orthorhombic HfTi$_{3}$Si$_{4}$ (Pmn2$_{1}$) was studied in PW91 (remark: doubtful: the average over energy may be far from the value at the Fermi level itself, and can even change the other way), where its electronic DOS in a window of about ±0.4 eV centered on the Fermi energy equals 0.395 states/eV per atom. Within PET-OMat-S (machine-learned potential), orthorhombic ZrTi$_{3}$Si$_{4}$ (Cmc2$_{1}$) is found to have a B$_{0}$ of 142 GPa. trigonal C$_{2}$Si (P3m1) ((0001) biaxial strain, ε = -3.6%) was studied in Tersoff (force field), where its V/N equals 8.9 Å³ per atom. Within DFT (PBE), cubic FeCoMn$_{2}$ (F$\bar{4}$3m) ((111) biaxial strain, ε = +1%) is found to have a V/N of 11.6 Å³ per atom. Within rev-vdW-DF2, Ti2Si3C3Sn2 (R3m) is found to have an electronic DOS in a window of about ±0.2 eV centered on the Fermi energy of 0.495 states/eV per atom, a spin polarisation in the vicinity of the Fermi level of 9.75 % and a maximum site-projected spin moment of 0.360 μ_B. Within DFT (PBE), monoclinic MgZrTa$_{2}$O$_{8}$ (Cm) ((001) biaxial strain, ε = +1%) is found to have a total energy per atom referenced to zero strain of 2.160 meV atom⁻¹ and an average in-plane stress (tensile positive) of 2.855 GPa. YScN2 (C2/m) (+1.6% uniaxial strain along [100]) was studied in DFT (PBEsol), where its V/N equals 12.9 Å³ per atom. Within PBE+D3(BJ), monoclinic Sb$_{4}$STe$_{5}$ (Pm) (uniaxial strain ∥ [001]: -3%) is found to have a longest Te–X distance (X = first-shell neighbor) of 3.210 Å. Within PET-OMat-S+D3(BJ) (machine-learned potential), hexagonal Ba$_{3}$SrNb$_{2}$O$_{9}$ (P6$_{3}$/mmc) ((0001) biaxial strain, ε = -1.5%) is found to have a V/N of 16.6 Å³ per atom. Experiment gives unstrained Ba3SrNb2O9 (P63/mmc) a volume of 16.33 Å³/atom (diffraction). trigonal Co$_{2}$NiSi$_{6}$ (P$\bar{3}$m1) was studied in DFT (PBE), where its formation energy per atom equals -0.46 eV/atom. Within MACE-MPA-0+D3(BJ) (machine-learned potential), monoclinic Ga$_{3}$AlO$_{6}$ (Cm) ((010) biaxial strain, ε = -1.5%) is found to have a total energy per atom referenced to zero strain of 5.359 meV atom⁻¹ and an average in-plane stress (tensile positive) of -5.649 GPa. Within DFT (PBEsol), orthorhombic CsCuO$_{2}$ (Cmcm) ((001) biaxial strain, ε = -1.5%) (remark: doubtful) is found to have a hole effective mass (harmonic mean over directions) of 3.383 m0.